Q: What does PBE give for a (001) slab of CdAs in Pbca, orthorhombic (8.2 Å film)?
A: The surface energy is 0.33 J m-2.

Q: What does WC give for a neutral vacancy on the Ta sublattice (V(Ta)) (11-fold site) in Ta₅Ge₃ in Fmmm, orthorhombic (32-atom cell, Ta-rich) (remark: doubtful: it includes the strain energy of another functional's geometry)?
A: The defect formation energy is 2.40 eV.

Q: What does PBEsol give for tricobalt tetrasulfide in I4₁/amd, tetragonal?
A: The DOS near E_F (about ±0.4 eV) is 0.653 states/eV per atom.

Task: estimate the HSE06@PBE result for a 2D sheet of beta-indium monoselenide (2 layers).
Answer: theoretical energy band gap 1.66 eV
In the lab, bulk InSe (P63/mmc) shows a band gap of 1.28 eV.

Task: estimate the PBEsol result for a (110) slab of Fe₂CoNi₂ in I4mm, tetragonal (3.5 Å film).
Answer: surface energy 2.70 J m-2

Task: estimate the optB88-vdW result for substitutional vanadium on the Zr site in HfZrMo₄ in F4̄3m, cubic (1 in 4).
Answer: DOS near E_F (about ±0.4 eV) 0.669 states/eV per atom

Q: What does HSEsol give for Mg₂SnGeO₆ in R3, rhombohedral?
A: The theoretical energy band gap is 4.55 eV.

Task: estimate the HSE06@PBE result for a (112̄0) slab of KCaCO₃F in P6̄m2, hexagonal (5.2 Å film).
Answer: theoretical energy band gap 5.53 eV

Q: What does r2SCAN give for a neutral C vacancy in rhodochrosite (MnCO3) in R-3c (40-atom cell)?
A: The mean outward relaxation of the nearest neighbours around the defect is 0.409 angstrom and the greatest distance moved by any host atom is 0.469 angstrom.

Task: estimate the MS2 result for rhodium silicide in P2₁/c, monoclinic.
Answer: DOS near E_F (about ±0.2 eV) 0.085 states/eV per atom

Task: estimate the PBEsol result for a neutral Ti vacancy in rutile TiO2 in P42/mnm (24-atom cell) (remark: doubtful).
Answer: maximum local spin moment 0.767 μ_B

Task: estimate the optB88-vdW result for a neutral vacancy on the Sc sublattice (V(Sc)) in Mg₂Sc in P6₃/mmc, hexagonal (24-atom cell, Mg-rich) (remark: doubtful: it includes the strain energy of another functional's geometry).
Answer: defect formation energy 1.64 eV

Q: What does PBE give for HfZr in P-6m2?
A: The formation energy per atom is 0.00 eV per atom.

Q: What does PBEsol give for a neutral H interstitial in Al2CTe in R3m (28-atom cell)?
A: The greatest distance moved by any host atom is 0.833 angstrom.

Q: What does HSE06@PBE give for a sheet of PbSe in Cmcm (4 layers)?
A: The theoretical direct gap E_g,dir is 1.359 eV.
Experiment gives bulk PbSe (rocksalt, Fm-3m) a smallest direct gap of 0.29 eV (300 K).

Task: estimate the LDA result for the (001) surface of B11 ZrAg in P4/nmm (6.5 Å film).
Answer: DOS near E_F (about ±0.2 eV) 2.065 states/eV per atom

Q: What does LDA give for a (001) slab of CrB-type calcium monosilicide in Cmcm, orthorhombic (3.9 Å film) (remark: doubtful: it includes the strain energy of another functional's geometry)?
A: The surface energy is 1.05 J m-2.

Task: estimate the r2SCANh result for a neutral Te interstitial (Teᵢ) in chalcopyrite copper gallium telluride (32-atom cell).
Answer: theoretical maximum bandgap in the neighbourhood of the Fermi energy 1.115 eV and theoretical highest occupied to lowest unoccupied eigenvalue gap 1.115 eV
In experiments on undoped CuGaTe2 (I-42d), the band gap is 1.24 eV (at about 300 K).

Task: estimate the HSE06@PBE result for the (001) surface of SrTe2 in Pa-3 (7.9 Å film).
Answer: EA 3.27 eV

Q: What does PBE+D3(BJ) give for a (112̄0) slab of cadmium tin phosphide in R3m, rhombohedral (6.3 Å film) (remark: doubtful)?
A: The DOS near E_F (about ±0.2 eV) is 0.184 states/eV per atom.

Task: estimate the PET-OMAD-S (machine-learned potential) result for NbMoAlC in P6̄m2, hexagonal.
Answer: c44 133.7 GPa and Voigt-Reuss-Hill Poisson ratio ν_VRH 0.243

Q: What does LDA give for a (110) slab of Na₂Mg₂SbAs in Pmma, orthorhombic (4.5 Å film)?
A: The theoretical energy band gap is 0.97 eV.

Q: What does HSEsol give for a 2D sheet of MnFeP₂S₆ in C2, monoclinic (2 layers)?
A: The maximum local spin moment is 4.416 μ_B.

Task: estimate the PBEsol result for a neutral Sc interstitial in ScYN2 in P4/mmm (32-atom cell, from the pure elements).
Answer: defect formation energy 4.54 eV

Task: estimate the HSE06@PBE result for WMoTe₄ in Pmma, orthorhombic.
Answer: theoretical direct gap E_g,dir 1.279 eV

Q: What does PBEsol give for a neutral vacancy on the N sublattice (V(N)) (next to 5 Nb and 1 Ta) in TaNb₃N₄ in Pmm2, orthorhombic (32-atom cell, from the pure elements)?
A: The defect formation energy is 4.85 eV.

Q: What does PBE+D3(BJ) give for AlVSe2Te2 in Pm?
A: The lattice parameter a is 5.928 angstrom, the cell parameter along the b axis is 3.487 angstrom, the length of lattice vector c is 6.618 angstrom, the ρ is 5.961 g cm⁻³, the average nearest-neighbour interatomic distance is 2.549 angstrom and the cell angle beta (conventional cell) is 90.86 deg.

Task: estimate the PBE result for a (100) slab of Ga₃P₂As in I4̄m2, tetragonal (3.9 Å film).
Answer: valence band maximum below the vacuum level 5.30 eV

Task: estimate the revPBE result for Ru₄Ir in P3̄m1, trigonal.
Answer: DOS near E_F (about ±0.4 eV) 0.880 states/eV per atom

Q: What does PBE give for a (101̄0) slab of Zr₂AlN MAX phase (11.3 Å film)?
A: The surface energy is 2.16 J m-2.

Q: What does PET-OMat-S (machine-learned potential) give for the (001) surface of orthorhombic BaCl2 in Pnma (4.7 Å film)?
A: The surface energy is 0.12 J m-2.

Task: estimate the rev-vdW-DF2 result for W₃Te₅S in Cm, monoclinic.
Answer: ρ 9.191 g cm⁻³, average nearest-neighbour interatomic distance 2.595 angstrom, lattice parameter a 6.022 angstrom, cell parameter along the b axis 10.42 angstrom, length of lattice vector c 7.294 angstrom and cell angle beta (conventional cell) 105.4 deg